Computed values

As measured, unstrained Cu2Sn0.5Si0.5S3 (alloy, Cc) has a band gap of 1.4 eV. Within DD-PBE0, Cu4SnSiS6 in Cm, no. 8 (-1.2% biaxial strain in the (001) plane) is found to have a theoretical band gap of 1.16 eV.
Within LAK, cadmium carbodiimide in I-4m2, no. 119 is found to have a theoretical smallest direct gap of 3.077 eV.
Within DFT (PBEsol), Cu2ZnSnSeTe3 in Cm, no. 8 (+3% biaxial strain in the (001) plane) is found to have a volume of 27.1 Å³ per atom.
anatase titanium(IV) oxide in I41/amd, no. 141 (+1.6% biaxial strain in the (001) plane) was studied in DFT (PBEsol), where its energy relative to the unstrained cell equals 5.020 meV/atom and its mean in-plane stress, positive in tension equals 4.649 GPa.
Within hybrid DFT (HSE06), Nb2Pt in I4/mcm, no. 140 (at 12 GPa) is found to have a lowest optical phonon at the zone centre (negative if imaginary) of 96.78 cm⁻¹.
Within r2SCAN+SOC, Ti2Ge in I4/mmm is found to have a density of states within about 0.2 eV of the Fermi level of 0.941 states/eV per atom and an energy relative to the P-62m structure of 40.86 meV/atom.
AgNCO in Cmcm, no. 63 was studied in r2SCAN+D4, where its theoretical smallest direct gap equals 2.632 eV.
Within DFT (PBEsol), HP3-silicon(IV) sulfide (+0.5% uniaxial strain along [100]) is found to have a lowest optical phonon at the zone centre (negative if imaginary) of 113.9 cm⁻¹.
CsRb2Au3 in P4/mmm, no. 123 was studied in PET-OMat-S (machine-learned potential), where its lowest optical phonon at the zone centre (negative if imaginary) equals 25.40 cm⁻¹.
In the lab, unstrained HfSiO4 (I41/amd) shows a thermal conductivity of 11 W/(m K) (polycrystal, 295 K) and a thermal conductivity of 13.3 W/(m K) (polycrystal, 97.6% dense, 303 K, laser flash and hot disk). hafnon (hafnium(IV) silicate) (+3% shear strain between [110] and [001]) was studied in DFT (PBEsol), where its lowest optical phonon at the zone centre (negative if imaginary) equals 135.0 cm⁻¹, its mean lattice thermal conductivity at 300 K equals 18.35 W/(m K), its lattice thermal conductivity across the c axis at 300 K equals 17.82 W/(m K), its lattice thermal conductivity along the c axis at 300 K equals 19.42 W/(m K) and its mean lattice thermal conductivity at 300 K with a single isotope of each element equals 18.46 W/(m K).
Within PBEsol+D3, Cu2SiS3 in Imm2, no. 44 (-2.25% biaxial strain in the (010) plane, other dimensions held) is found to have an energy relative to the unstrained cell of 12.73 meV/atom and a mean in-plane stress, positive in tension of -5.634 GPa.
Within MS0, Na2LiOCl in P4/mmm, no. 123 (remark: doubtful) is found to have a hole mass (harmonic mean over directions) of 2.949 m_e.
Fr2GeCl4 in I4/mmm, no. 139 was studied in HISS, where its elastic constant C13 equals 9.70 GPa, its elastic constant C33 equals 34.66 GPa, its elastic constant C44 equals 4.78 GPa, its Poisson's ratio (Hill average) equals 0.305, its longitudinal speed of sound in a polycrystal equals 2.631 km/s and its transverse speed of sound in a polycrystal equals 1.394 km/s.
Within DFT (PBEsol), La2AuAg3 in Pmm2, no. 25 (at 4 GPa) is found to have a lowest optical phonon at the zone centre (negative if imaginary) of 57.46 cm⁻¹.
MoGe in Cmcm, no. 63 was studied in AM05, where its volume equals 15.1 Å³ per atom.
Al2BiAsTe4 in P2/m was studied in PET-OMat-S (machine-learned potential), where its formation energy equals -0.05 eV per atom.